Simulation summary

r2SCAN meta-GGA run on Al6Ga12Mg [R-3m, #166] finished: ε1 at 633 nm = -39, imaginary dielectric function ε2(633 nm) = 26
r2SCAN meta-GGA run on RuZn3 [Pm-3m, #221] finished: spectral reflectance R(λ) at 450 nm = 41 %, spectral reflectance R(λ) at 550 nm = 36 %, spectral reflectance R(λ) at 633 nm = 33 %, spectral reflectance R(λ) at 650 nm = 33 %
r2SCAN meta-GGA run on Ca3Mg11 [Immm, #71] finished: ε″ (interband, 3 eV) = 4.0, ε″ (interband, 5 eV) = 1.6
r2SCAN+rVV10 run on AgAuBr6Rb [P1, #1] finished: me* at 13° from [011] = 3.7 mₑ, me* at 16° from [01−1] = 5.8 mₑ, conduction-band effective mass at 15° from the a axis = 10 mₑ
r2SCAN meta-GGA run on Fe2Ni7Y3 [R-3m, #166] finished: mean Bader effective charge QB of Y = 1.57 e, mean Bader effective charge QB of Fe = 0.04 e, mean Bader effective charge QB of Ni = -0.68 e
r2SCAN+rVV10 shifted to the HSE06 gap run on As3K5Sn [P21/c, #14] finished: static refractive index n(0) = 2.61, ε_inf = 6.79, n(589 nm) = 3.17, optical anisotropy Δn in the long-wavelength limit = 0.090, double refraction for 589 nm light = 0.597, lowest photon energy with direct absorption coefficient α_dir ≥ 1 μm⁻¹ = 1.42 eV
HSE06 hybrid DFT run on FeO12P4 [P-1, #2] finished: magnitude of the largest Fe magnetic moment within atomic spheres = 4.13 μB, magnitude of the largest O magnetic moment within atomic spheres = 0.35 μB
HSE06 hybrid DFT run on Cs2F12RaZn3 [R-3m, #166] finished: magnitude of the largest Zn magnetic moment within atomic spheres = 0.21 μB, magnitude of the largest F magnetic moment within atomic spheres = 0.15 μB
r2SCAN meta-GGA run on Ag2O4Sc [C2/c, #15] finished: number of 4d electrons per silver atom in filled states = 9.3, band center ε_4d − E_VBM of occupied Ag states = -4.68 eV, number of 3d electrons per scandium atom in filled states = 1.1, band center ε_3d − E_VBM of occupied Sc states = -3.59 eV, number of 2p electrons per oxygen atom in filled states = 4.9, band center ε_2p − E_VBM of occupied O states = -3.47 eV
r2SCAN meta-GGA run on Rh5VZr6 [Immm, #71] finished: number of 4d electrons per zirconium atom in filled states = 2.9, mean energy of the filled zirconium 4d states measured from the Fermi level = -2.75 eV, number of 3d electrons per vanadium atom in filled states = 3.8, mean energy of the filled vanadium 3d states measured from the Fermi level = -1.77 eV, number of 4d electrons per rhodium atom in filled states = 8.3, mean energy of the filled rhodium 4d states measured from the Fermi level = -3.21 eV
r2SCAN+rVV10 run on Ba2BeNpS5 [Cmc21, #36] finished: energy separation to the next valence band of the same spin = 0.00 eV
r2SCAN+rVV10 run on C10H22I2N10NiS2 [P-1, #2] finished: mean atomic volume = 11.0 Å³ per atom [lab value: volume 11.68 Å³/atom (293 K, diffraction)]
r2SCAN+rVV10 run on S4SnY2 [Fd-3m, #227], Sn-119 Moessbauer spectrometry finished: δIS (Sn, rel. to CaSnO3 or SnO2) = 3.92 mm/s, tin quadrupole splitting Δ = 0.00 mm/s
r2SCAN meta-GGA run on CeNa4Pu3S8 [R-3m, #166] finished: number of 3p electrons per sulfur atom in filled states = 4.7, band center ε_3p − E_VBM of occupied S states = -3.26 eV
r2SCAN meta-GGA run on La3AlCrS7 [P21] finished: net spin moment = 0.00 μB/atom
r2SCAN+U run on MgMnO6W [P42nm, #102] finished: mean Bader effective charge QB of Mg = 1.77 e, mean Bader effective charge QB of Mn = 2.07 e, mean Bader effective charge QB of W = 3.24 e, mean Bader effective charge QB of O = -1.18 e
r2SCAN+rVV10 run on BaInPdSr [R3m, #160] finished: zz component of the In electric-field-gradient tensor in its principal axis system = 13.9 ×10²¹ V/m², asymmetry parameter η of the In EFG tensor = 0.00, magnitude of e²qQ/h at the In site = 259 MHz, max. NQR freq. (In) = 43.2 MHz
r2SCAN meta-GGA run on Au2CaSi [Cmcm, #63] finished: number of 5d electrons per gold atom in filled states = 9.7, mean energy of the filled gold 5d states measured from the Fermi level = -5.12 eV, number of 3p electrons per silicon atom in filled states = 3.4, mean energy of the filled silicon 3p states measured from the Fermi level = -3.67 eV
r2SCAN meta-GGA run on F6GaInRb2 [R-3, #148] finished: electron effective mass mn* (density of states) = 1.1 mₑ, effective DOS Nc (T = 300 K) = 2.8e+19 cm^-3, gap to the next-higher conduction band = 1.14 eV, hole effective mass = 2.2 mₑ, hole DOS effective mass = 7.6 mₑ, effective density of states in the valence band at 300 K = 5.2e+20 cm^-3
r2SCAN meta-GGA run on barium dititanate [Pnma, #62] finished: mean Bader effective charge QB of Ba = 1.64 e, mean Bader effective charge QB of Ti = 2.28 e, mean Bader effective charge QB of O = -1.24 e
r2SCAN+rVV10 run on AuBaSe3 [P21/m, #11] finished: Fermi-level density of states = 0.11 per eV per atom
r2SCAN meta-GGA run on Au2Sr2Zn [Immm, #71] finished: plasma energy ħω_p = 4.23 eV, RMS Fermi velocity = 7.15 ×10⁵ m/s, ρλ = 20.7 ×10⁻¹⁶ Ω m², smallest principal plasma frequency = 3.60 eV, max. plasma freq. = 4.54 eV, resistivity scaling figure of merit ρλ for the best axis = 18.7 ×10⁻¹⁶ Ω m²
r2SCAN meta-GGA run on CoNiPt2 [P4/mmm] finished: shear modulus of elasticity = 108 GPa, Young's modulus E = 279 GPa, Poisson's ratio = 0.29, ρ = 15.8 g/cc, inverse volume compressibility = 226 GPa, universal anisotropy index (5G_V/GR + KV/KR − 6) = 0.55
r2SCAN+rVV10 run on Cl8Fr [C2/m, #12] finished: net spin moment = 0.00 μB/atom